Simulation summary

| compound | space group | case | method | remark | result | experiment |
|---|---|---|---|---|---|---|
| Ag1 Br4 Sc1 | R-3m | - | PBE+D3(BJ) | - | formation energy -1.14 eV per atom | - |
| Hg1 S2 Zn1 | R3m | biaxially strained by +2% in the (0001) plane | PBE | - | lowest optical phonon at the zone centre (negative if imaginary) 39.90 cm⁻¹ | - |
| Ga1 In1 S1 Se1 | P-6m2 | - | rVV10 | - | formation energy -0.56 eV per atom | - |
| rutile VO2 | P42/mnm | -0.5% uniaxial strain along [001] | PET-OMat-S (machine-learned potential) | doubtful: it relaxed to a cell whose proportions differ from the given one's by over 8% | volume 10.3 Å³ per atom | unstrained VO2 (P42/mnm): volume 9.77 Å³/atom (diffraction) |
| Al1 As2 Ga1 | P3m1 | - | r2SCAN | - | volume 22.8 Å³ per atom | - |
| C4 Ge1 Si5 | P3m1 | - | MACE-MPA-0 (machine-learned potential) | - | volume 12.5 Å³ per atom | - |
| Bi2 Sn1 Te4 | I-4m2 | P = 4 GPa | LDA | - | computed band gap 0.00 eV | - |
| Mn6 N2 Pt1 Ta1 | P4/mmm | - | PET-OMat-S (machine-learned potential) | - | bulk modulus 133 GPa | - |
| Hf1 S1 Se1 | P3m1 | -4.5% [0001] uniaxial strain | rev-vdW-DF2 | without LO-TO splitting | highest zone-center phonon 304 cm⁻¹ | - |
| Se1 Te3 Zn4 | I-42m | - | r2SCAN | - | formation energy -0.63 eV per atom | - |
| Ge1 Hf1 Se8 Zr2 | R3m | P = 4 GPa | PBEsol | - | lattice constant a 4.888 Å; lattice constant c 35.43 Å; density 7.241 g/cm³; mean distance to the nearest neighbour 2.655 Å; mean distance from the Ge site to its 8 nearest neighbours 2.814 Å | - |
| Sn2SSe | R-3m | - | PBE | - | volume 26.3 Å³ per atom | - |
| β-lithium aluminide | - | biaxially strained by +1.5% in the (001) plane | LDA | - | density of states within about 0.2 eV of the Fermi level 0.177 states/eV per atom; mean Fermi velocity 5.660 10⁵ m/s | - |
| C15 Ni2Y | - | - | PET-OMat-S (machine-learned potential) | - | volume 15.3 Å³ per atom | volume 15.26 Å³/atom (diffraction) |
| thallium tetrafluoroaluminate | I4/mcm | biaxially strained by +1.5% in the (110) plane | HSE06@PBE | - | computed smallest direct gap 5.367 eV | - |
| Sn1 Te4 Zr1 | P3m1 | biaxially strained by +0.8% in the (0001) plane | PBE+D3(BJ) | - | strain normal to the (0001) plane -0.643 % | - |
| Al3 Ga1 O6 | R3 | biaxially strained by -0.75% in the (11-20) plane | PBEsol | - | electron effective mass 0.38 electron masses | - |
| Bi2 Mg2 Sr1 | P-3m1 | +1.2% [11-20] uniaxial strain | PBEsol | - | lattice constant a 4.795 Å; lattice constant c 7.866 Å; density 5.832 g/cm³; mean distance to the nearest neighbour 3.025 Å; shortest distance from Bi to its first shell of neighbours 2.932 Å; longest distance from Bi to its first shell of neighbours 2.962 Å | - |
| CsCl-type SiCo | Pm-3m | - | PBEsol | - | density of states within about 0.2 eV of the Fermi level 0.803 states/eV per atom; mean Fermi velocity 2.580 10⁵ m/s; spin polarisation near the Fermi level -58.01 %; largest spin moment on one atom 0.614 μB | - |
| Mo1 Pb2 | P6222 | - | PET-OMAD-S (machine-learned potential) | - | bulk modulus 101 GPa | - |
| barium titanate | Amm2 | biaxially strained by +2% in the (100) plane | PET-OMAD-S (machine-learned potential) | - | energy relative to the unstrained cell 4.379 meV/atom; mean in-plane stress, positive in tension 2.570 GPa | - |
| Ni1 Pd1 Si1 | F-43m | - | PBEsol | - | volume 14.1 Å³ per atom | - |
| Ga4As3Sb | Amm2 | - | PET-MAD-S 1.6+D3(BJ) (machine-learned potential) | - | formation energy -0.36 eV per atom | - |
| tungsten disulfide | P-3m1 | - | GFN1-xTB (tight binding) | - | volume 16.2 Å³ per atom | WS2 (R3m): volume 17.74 Å³/atom (diffraction) |
| As1 In4 Sb3 | P-43m | - | r2SCAN | - | bulk modulus 46 GPa | - |
| mercurous bromide | I4/mmm | sheared by +3.38% between the [110] and [001] axes | r²SCAN+D3(BJ) | - | electron effective mass 0.35 electron masses | - |
| C1 N1 Nb1 Ta1 | P4/mmm | - | r2SCAN | - | volume 10.9 Å³ per atom | - |
| Al2 As5 Ga1 In2 | R3m | - | PBEsol | - | volume 24.9 Å³ per atom | - |
| Al2 In1 N5 Sc2 | Immm | - | PET-OMat-S (machine-learned potential) | - | formation energy -1.08 eV per atom | - |
| Cl2 N2 Sn1 Zr1 | - | 2D sheet, strained -2% along both in-plane axes | HSE06@PBE | - | ionization energy 7.70 eV | - |
| C40 tantalum disilicide | - | biaxially strained by -0.75% in the (11-20) plane | PBEsol | - | lattice constant a 4.742 Å; lattice constant c 6.506 Å; density 9.273 g/cm³; mean distance to the nearest neighbour 2.550 Å; shortest distance from Si to its first shell of neighbours 2.533 Å; longest distance from Si to its first shell of neighbours 3.313 Å | unstrained TaSi2 (P6222): density 9.06 g/cm³; unstrained TaSi2 (hexagonal, P6222): a = 4.781 Å |
| Si8 Ta1 Ti3 | Cm | +1.2% [010] uniaxial strain | PBEsol | - | lattice constant a 7.005 Å; lattice constant b 7.241 Å; lattice constant c 6.924 Å; density 5.368 g/cm³; mean distance to the nearest neighbour 2.498 Å; shortest distance from Ta to its first shell of neighbours 2.598 Å | - |